{"compound": "Sn7Si5", "space_group": "P3m1", "system": "-3% equibiaxial strain in (0001)", "method": "LAK", "atomic volume [Å³ per atom]": 28.5}
{"compound": "Zr3GeO8", "space_group": "I-42m", "experiment": "volume = 10.91 Å³/atom (diffraction)", "method": "DFT-PBE", "atomic volume [Å³ per atom]": 11.2}
{"compound": "SnGe9Si2", "space_group": "P3m1", "system": "-1.2% equibiaxial strain in (0001)", "method": "CHGNet 0.3.0 (machine-learned potential)", "atomic volume [Å³ per atom]": 23.9}
{"compound": "bismuth tantalate (BiTaO4)", "space_group": "I41/amd", "experiment": "BiTaO4 (Pnna): volume = 13.72 Å³/atom (diffraction)", "method": "DFT-PBEsol", "atomic volume [Å³ per atom]": 15.6}
{"compound": "MoWS4", "space_group": "P-6m2", "system": "external pressure of 1 GPa", "method": "DFT (LDA)", "atomic volume [Å³ per atom]": 16.8}
{"compound": "Y2InN3", "space_group": "Immm", "method": "SevenNet-0+D3(BJ) (machine-learned potential)", "atomic volume [Å³ per atom]": 14.0}
{"compound": "Co3Ru3Sc2C2", "space_group": "P-4m2", "method": "DFT (r2SCAN)", "atomic volume [Å³ per atom]": 12.1}
{"compound": "Pb4MgSSe4", "space_group": "I4mm", "system": "+1.6% equibiaxial strain in (110)", "method": "MACE-MPA-0 (machine-learned potential)", "atomic volume [Å³ per atom]": 29.0}
{"compound": "yttrium chromite (YCrO3)", "space_group": "R-3c", "method": "PET-OMat-S (machine-learned potential)", "atomic volume [Å³ per atom]": 11.5}
{"compound": "CuRuTaTi", "space_group": "F-43m", "method": "DFT-PBE", "atomic volume [Å³ per atom]": 15.2}
{"compound": "BaCoFeAs2", "space_group": "I-4m2", "system": "-2% biaxial strain in the (001) plane", "method": "DFT-PBE", "atomic volume [Å³ per atom]": 19.5}
{"compound": "HfSnS3", "space_group": "Pnma", "system": "uniaxial strain ∥ [010]: -3%", "experiment": "unstrained HfSnS3 (Pnma): volume = 23.42 Å³/atom (diffraction)", "method": "SevenNet-l3i5 (machine-learned potential)", "atomic volume [Å³ per atom]": 24.8}
{"compound": "InSc2N3", "space_group": "C2/m", "system": "C2/m ordering, 44% unlike pairs", "method": "DFT-PBE", "atomic volume [Å³ per atom]": 12.0}
{"compound": "titanium monosilicide (TiSi)", "space_group": "Cmmm", "system": "-3% equibiaxial strain in (001)", "method": "optB88-vdW", "atomic volume [Å³ per atom]": 14.2}
{"compound": "Zr3HfO8", "space_group": "R-3m", "method": "DFT-PBE", "atomic volume [Å³ per atom]": 11.1}
{"compound": "AlGaO3", "space_group": "R-3", "system": "+1.2% equibiaxial strain in (10-10)", "method": "MACE-MPA-0 (machine-learned potential)", "atomic volume [Å³ per atom]": 9.5}